Simulation summary

Compound	Space group	Case	Theory	Remark	Result	measured
orthorhombic tridymite (silicon(IV) oxide)	C2221	-	WC	-	calculated smallest valence-to-conduction band gap at the same k-point 5.791 eV	SiO2 (P42/mnm): optical gap 8.75 eV (single crystal, 290 K, optical absorption threshold)
K2Zn6O7	P42/mnm	(100) surface, 10.8 Å film	PBE0@PBE	-	calculated band gap Eg 3.51 eV	-
Ga3CaSi	I4mm	-	PBE	doubtful: the cell and its end members may not have kept one structure	excess enthalpy over a mechanical mixture of C2/m CaGa4 and C2/m CaSi4 13.06 meV per atom	-
SnGeSb4Se8	Cm	-	PET-OMat-S+D3(BJ) (machine-learned potential)	-	bulk modulus B 41 GPa	-
wurtzite zinc monoxide	P63mc	-	PBEsol	-	calculated band gap Eg 0.69 eV	band gap 3.2 eV (wurtzite)
rocksalt yttrium monobismuthide (110)	Fm-3m	11.0 Å film	r2SCAN	-	electronic density of states near the Fermi level (within about 0.2 eV) 0.284 states/eV per atom	-
Pb2SSe (100)	P4/nmm	8.5 Å film	r2SCAN	-	surface energy σ 0.27 J m-2	-
Ta2PdS6	C2/m	-	rev-vdW-DF2	-	V/N 19.3 Å³ per atom	volume 19.25 Å³/atom (diffraction)